Crystal, Space group, Case, Theory, Remark, Result, experiment
Ag2CdS3SeSn, Pm, -, r2SCAN meta-GGA, -, ρ 5.025 g/cc; ⟨dNN⟩ 2.493 Å; cell length a 6.805 Å; lattice constant b 4.085 Å; c lattice constant 7.395 Å; β (conventional cell) 90.75 deg, -
RbLiZnF6, P312, -0.75% uniaxial strain along [0001], r2SCAN meta-GGA, -, energy difference ΔE with respect to the unstrained lattice 0.081 meV atom⁻¹; uniaxial normal stress (compression negative) -0.233 GPa, -
Co4NiPt, P6/mmm, at 3 GPa, HSE06 hybrid DFT, -, density of electronic states g(E) within roughly 0.2 eV on either side of the Fermi level 0.361 states/eV per atom; spin polarization near EF -41.51 %; maximum site-projected spin moment 2.221 μB, -
Li2ZrO3, Cmmm, -, HSE06 hybrid DFT, -, cell volume per atom 10.7 Å³ per atom, -
Bi2LaNi, P4/nmm, -, SevenNet-l3i5 (machine-learned potential), -, cell volume per atom 26.5 Å³ per atom, -
AlGa2InP4, I-4, -, DSH, -, theoretical bandgap energy 2.42 eV, -
Al2CdGaZn, I4mm, -, DFT (PBEsol), -, compression modulus 70 GPa, -
post-perovskite GeMgO3, -, "+1% biaxial strain in the (100) plane, other dimensions held", HSE12, -, theoretical lowest direct band-gap energy E_dir 5.119 eV, "unstrained GeMgO3 (Pbca): optical gap = 5.68 eV (polycrystal, 295 K, diffuse reflectance)"
4H-SiC, P63mc, +3% shear strain between [0001] and [1-100], DFT-LDA, -, energy difference ΔE with respect to the unstrained lattice 4.619 meV atom⁻¹; shearing stress (τ) 4.825 GPa, -
Sc3AlSi2, Immm, -, r2SCAN meta-GGA, -, cell length a 3.871 Å; lattice constant b 4.072 Å; c lattice constant 14.29 Å; ρ 3.215 g/cc; ⟨dNN⟩ 2.738 Å; minimum distance from Sc to its nearest neighbors 2.759 Å, -
RuCu2Ag, F-43m, -, r2SCAN meta-GGA, -, cell volume per atom 13.9 Å³ per atom, -
Na4P2Sr, R-3m, -, r2SCAN meta-GGA, -, me* 0.16 m₀, -
Cd4HgSeTe4, R3m, -, r2SCAN meta-GGA, -, cell volume per atom 34.0 Å³ per atom, -
AuBr2Rb3, Immm, -, MACE-MPA-0 (machine-learned potential), -, cell volume per atom 42.3 Å³ per atom, -
Ag2CuIr3Sc6, Immm, -, PET-OMat-S (machine-learned potential), -, isotropic aggregate VS 2.214 km/s; ΘD (elastic) 283.1 K, -
Sr4CaTe5, I4/mmm, -, PET-OMat-S (machine-learned potential), without LO-TO splitting, top zone-centre optical mode 166 cm^-1, -